First-principles data

monoclinic Zr₂RuGe (P2₁/m), with the lattice vectors of Zr₂CoGe by r²SCAN+rVV10 → density of states within about 0.2 eV of the Fermi level 0.628 states/eV per atom
orthorhombic BiInS₃ (Cmc2₁) by MACE-MPA-0+D3(BJ) (machine-learned potential) → energy of formation -0.6 eV/atom
LiNbO3-type MgTiO3 (R3c), +2% biaxial strain in the (10-10) plane by MACE-MPA-0 (machine-learned potential) → volume 11 Å³/atom; vs experiment: unstrained MgTiO3 (R-3): volume 10.26 Å³/atom (diffraction)
tetragonal V₂Pt₃ (I4/mmm) by hybrid DFT (HSE06) → lowest optical phonon at the zone centre (negative if imaginary) 71.42 cm⁻¹
cubic V₂Rh (Fd3̄m) by DFT-PBEsol → lowest optical phonon at the zone centre (negative if imaginary) 134.4 cm⁻¹
orthorhombic boron nitride (BN) (Fmm2) by G0W0+BSE → binding energy of the lowest direct exciton 0.735 eV, energy of the lowest bright exciton 5.850 eV, refractive index at 589 nm with excitons 2.088; vs experiment: BN (hexagonal, P63/mmc): exciton binding energy 130 meV; BN (phase not stated): refractive index 2.117 (at 589 nm, cation coordination 4, mean if anisotropic)
orthorhombic sulfur(IV) oxide (SO₂) (P2₁2₁2₁), shear strain of +4.5% between the [001] and [010] directions by PET-MAD-S 1.6+D3(BJ) (machine-learned potential) → lowest optical phonon at the zone centre (negative if imaginary) 54.56 cm⁻¹
rhombohedral ScIn₃GaN₅ (R3m), -2.25% biaxial (0001) strain at constant perpendicular cell length by hybrid DFT (HSE06) → calculated band gap 1.6 eV
rhombohedral ScNaSe₂ (R3m) by hybrid DFT (HSE06) → calculated band gap 2.4 eV
triclinic AlGa₃PAs₂Sb (P1) by DFT (r2SCAN) → volume 24 Å³/atom
HfRh2Zn (Fm-3m), on the lattice of HfAu2Zn by PBEsol+DMFT → largest lasting moment of a d shell in the paramagnet 0.038 μB, largest instantaneous moment of a d shell 1.173 μB, mass enhancement of the quasiparticles 1.059
tetragonal MgSc₂Cu (P4/mmm) by DFT (LDA) → energy of formation -0.1 eV/atom